Simulation summary

GGA-PBE gives a (11-20) slab of delta-WN (P-6m2, #187) (t_film = 10.0 Å) a density of states within about 0.2 eV of the Fermi energy of 0.496 states/eV per atom. HSE06@PBE predicts that BPS2O2 (C2, #5) has a calculated electronic band gap of 3.9 eV. HSE06 hybrid DFT gives ScSi2NbO8 (I-4m2) a calculated widest band gap in the vicinity of the Fermi level of 4.504 eV and a calculated ε(lowest unoccupied) − ε(highest occupied) of 4.504 eV. MACE-MPA-0 (machine-learned potential) predicts that NiRu2 (P-3m1, #164) has a Hill-averaged shear modulus G_H of 132.8 GPa, an E_VRH of 337.8 GPa, an elastic stiffness constant C11 of 508.0 GPa, an elastic stiffness constant C12 of 172.1 GPa, an elastic stiffness constant C13 of 120.1 GPa and an elastic stiffness constant C33 of 402.1 GPa. r2SCAN meta-GGA predicts that a Ga-on-Hg substitution in HgCdMgS3 (P3m1, #156) (1 of 4 replaced) (remark: doubtful) has an energy of substitution of -0.5 eV. GGA-PBEsol predicts that a (11-20) slab of Ge5Sn (P3m1, #156) (slab thickness 8.2 Å, H-passivated) has a surface energy referenced to the bulk and molecular H2 of 0.347 J/m^2. GGA-PBE predicts that a neutral Si vacancy in ZnSiO3 (R32) (40-atom cell) has a mean outward NN displacement Δr around the defect of 0.246 Å and a maximum displacement of a host atom from its unrelaxed position of 0.329 Å. GGA-PBEsol gives a (100) slab of VHfO4 (P-421m, #113) (t_film = 4.7 Å) (remark: doubtful: differences from other cells or methods may come from unequal k-meshes, smearings or other settings) a spin polarization near the Fermi level of 99.63 %. PET-OMAD-S (machine-learned potential) predicts that the (11-20) surface of In2NAs (P3m1) (5.9 Å film) has a γ_surf of 0.5 J/m^2. DFT-LDA predicts that a (100) slab of MoTi (Cmmm, #65) (t_film = 7.9 Å) has a WF of 3.9 eV. GGA-PBEsol gives a B-on-C substitution (site 5 of 5) in TaSi4C5 (P3m1, #156) (1 of 20 replaced) a lattice constant a of 3.154 Å, a cell length c of 13.03 Å, a mean dopant-site bond length (CN = 4) of 1.941 Å and a ΔV_atom/V_atom of 1.011 %. As measured, GaMnNi2 (L21, Fm-3m) has a saturation moment per atom of 1.04 μB (spontaneous magnetisation at 4.2 or 5 K). AM05 gives GaMnNi2 (I4/mmm, #139) a magnetic moment per atom of 1.0 μB/atom. GGA-PBEsol gives a F-on-O substitution (3-fold site) in NbLaBa2O6 (C2/m, #12) (1 of 18 replaced) an energy of substitution of 0.1 eV. HSE06 hybrid DFT predicts that a 2D sheet of PtSSe (remark: doubtful) has an electron affinity χ of 4.6 eV. r2SCAN meta-GGA predicts that SrBaK5Sb3 (I-4m2, #119) has a ΔH_f of -0.8 eV/atom. GGA-PBE predicts that a (110) slab of NiCoB (Fmmm, #69) (t_film = 7.2 Å) has a magnetic moment per atom of 0.3 μB/atom. r2SCAN meta-GGA predicts that a Mo-on-vanadium substitution in VCuLi2S4 (P-42m, #111) (1 of 4 replaced) has a M_tot per cell of 1 Bohr magnetons and a largest on-site spin moment of 0.683 Bohr magnetons. r2SCAN meta-GGA predicts that a (11-20) slab of MoN (P63/mmc, #194) (t_film = 5.6 Å) has a γ_surf of 2.5 J/m^2. GGA-PBE predicts that a (110) slab of L10 ZnPt (t_film = 18.3 Å) has an avg. NN distance r_NN of 2.677 Å, a z_max − z_min of the slab's atomic positions of 16.46 Å and a separation of the closest pair of atoms of 2.623 Å. MACE-MPA-0 (machine-learned potential) gives NbTaCr2O8 (Imm2, #44) a transverse acoustic velocity v_T in polycrystalline form of 3.728 km s⁻¹ and a Debye temperature Θ_D from the average sound velocity of 553.5 K. r2SCAN meta-GGA predicts that the (10-10) surface of Zr2TaC3 (P-3m1) (5.6 Å film) has a γ_surf of 3.4 J/m^2. PBE+D3(BJ) predicts that TiMoS4 (Cm) has a ΔH_f of -1.1 eV/atom. GGA-PBEsol gives Zn3CdMg2O6 (Cm, #8) a lattice constant a of 11.97 Å, a unit-cell edge length b of 3.308 Å, a cell length c of 7.828 Å and a lattice parameter β (conventional cell) of 104.4 deg. Measurements on NiTe2 (P-3m1) find a work function of 4.5 eV (single crystal, (0001) face, 300 K, low-energy cutoff in two-photon photoemission). DFT-LDA gives a (10-10) slab of CdI2-type NiTe2 (t_film = 10.0 Å) a WF of 5.0 eV. HSEsol predicts that a 2D sheet of BiSnSbTe4 (R3m, #160) (2-layer) (remark: doubtful) has a valence band maximum below the vacuum level of 5.0 eV. r2SCAN meta-GGA gives Ag substituting for Ir in C15 YIr2 (Fd-3m) (1 in 16) a lattice constant a of 7.567 Å, a mean dopant-site bond length (CN = 6) of 2.721 Å and a ΔV_atom/V_atom of 0.759 %. r2SCAN meta-GGA predicts that GeSi9C2 (P1, #1) has a density of states within about 0.4 eV of the Fermi energy of 0.087 states/eV per atom. Experiment gives bulk Cu3Pt (ordered L1_2, Pm-3m) a band gap of 0 eV (metallic, no gap). WC gives the (111) surface of Cu3Pt (Pm-3m) (10.6 Å film) a calculated electronic band gap of 0.0 eV. DFT-LDA gives AlInSb2 (R3m, #160) a lattice constant a of 4.450 Å, a cell length c of 21.79 Å, a ρ_calc of 5.136 g cm⁻³, an avg. NN distance r_NN of 2.688 Å and a separation of the closest pair of atoms of 2.648 Å. r2SCAN meta-GGA predicts that CuScSi (P-62m, #189) has a density of states within about 0.2 eV of the Fermi energy of 0.173 states/eV per atom. r2SCAN+D3(BJ) gives an As-on-Se substitution in PtSnS3Se (P3m1, #156) (ε_biaxial = -0.8%, strain plane (0001) in the ordered-cell basis, doping level 1/4) (remark: doubtful: the moment doesn't fit the electron count, so bands are partly filled on this k-mesh) a calculated widest band gap in the vicinity of the Fermi level of 0.411 eV and a calculated ε(lowest unoccupied) − ε(highest occupied) of 0.000 eV. GGA-PBEsol gives a (110) slab of B2 AuLu (t_film = 12.3 Å) (remark: doubtful) a density of states within about 0.2 eV of the Fermi energy of 0.589 states/eV per atom.